Computed values

| Crystal | Space group | Case | Method | Result | observed |
|---|---|---|---|---|---|
| RbPaO3 | Pm-3m | - | DFT (r2SCAN) | shear modulus G 71 GPa; Young's modulus 183 GPa | - |
| BaGe6N8 | Imm2 | (110) surface | DFT (r2SCAN) | VBM depth below vacuum 4.46 eV | - |
| hexagonal HoInO3 | - | - | r²SCAN+rVV10 | average volume per atom 13.7 Å³ per atom | - |
| GaP | - | - | DFT (r2SCAN) | average volume per atom 20.3 Å³ per atom | volume 20.24 Å³/atom (diffraction) |
| BaB6 | Pm-3m, #221 | - | DFT (r2SCAN) | net magnetic moment μ 0.00 μ_B/atom | - |
| LiFeSi | P21/m, #11 | - | DFT (r2SCAN) | average volume per atom 13.6 Å³ per atom | - |
| Ag2SiP2 | I-42d, #122 | - | hybrid DFT (HSE06) | formation energy -0.14 eV atom⁻¹ | - |
| TmCu4Ag | F-43m | - | DFT (r2SCAN) | average volume per atom 14.5 Å³ per atom | - |